DFT results

DFT (PBE) predicts that tetragonal ordered Ti0.5Zr0.5C (P4/mmm) has an elastic stiffness constant C13 of 106.8 GPa, an elastic stiffness constant C33 of 478.9 GPa, an elastic stiffness constant C44 of 157.8 GPa, a VRH Poisson's ratio of 0.209, an isotropic aggregate VP of 8.821 km s⁻¹ and a shear sound speed (polycrystalline) of 5.351 km s⁻¹.

AM05 gives rhombohedral AgCu3O2 (R-3m) an elastic stiffness constant C13 of 88.89 GPa, an elastic stiffness constant C33 of 130.8 GPa, an elastic stiffness constant C44 of 2.73 GPa, a VRH Poisson's ratio of 0.457, an isotropic aggregate VP of 3.958 km s⁻¹ and a shear sound speed (polycrystalline) of 1.118 km s⁻¹.

DFT (PBE) predicts that TiSiC2 (P3m1) has an elastic stiffness constant C13 of 104.6 GPa, an elastic stiffness constant C33 of 327.2 GPa, an elastic stiffness constant C44 of 45.29 GPa, a VRH Poisson's ratio of 0.312, an isotropic aggregate VP of 8.990 km s⁻¹ and a shear sound speed (polycrystalline) of 4.695 km s⁻¹.

PBE+D3(BJ) gives InGaSe2 (R3m) an elastic stiffness constant C13 of 12.00 GPa, an elastic stiffness constant C33 of 35.92 GPa and an elastic stiffness constant C44 of 11.07 GPa.

Experimentally, CaMg2Sb2 (P-3m1) has a longitudinal speed of sound of 4.33 km/s (polycrystal) and a transverse speed of sound of 2.716 km/s (polycrystal). PBEsol+D3(BJ)-ATM gives trigonal CaMg2Sb2 (P-3m1) an elastic stiffness constant C13 of 26.16 GPa, an elastic stiffness constant C33 of 74.66 GPa, an elastic stiffness constant C44 of 34.11 GPa, a VRH Poisson's ratio of 0.236, an isotropic aggregate VP of 4.578 km s⁻¹ and a shear sound speed (polycrystalline) of 2.692 km s⁻¹.

DFT-LDA gives trigonal ordered CdCl1.5Br0.5 (P3m1) an elastic stiffness constant C13 of 18.60 GPa, an elastic stiffness constant C33 of 33.04 GPa and an elastic stiffness constant C44 of 9.83 GPa.

DFT (PBE) gives trigonal InAl2P3 (P3m1) an elastic stiffness constant C13 of 38.00 GPa, an elastic stiffness constant C33 of 148.4 GPa, an elastic stiffness constant C44 of 35.94 GPa, a VRH Poisson's ratio of 0.265, a Vickers hardness HV from an empirical formula of 6.205 GPa and an isotropic aggregate VP of 6.345 km s⁻¹.

DFT (PBEsol) predicts that MgZn2Se3 (P3m1) has an elastic stiffness constant C13 of 36.48 GPa, an elastic stiffness constant C33 of 106.5 GPa, an elastic stiffness constant C44 of 17.51 GPa, a VRH Poisson's ratio of 0.330, an isotropic aggregate VP of 4.380 km s⁻¹ and a shear sound speed (polycrystalline) of 2.207 km s⁻¹.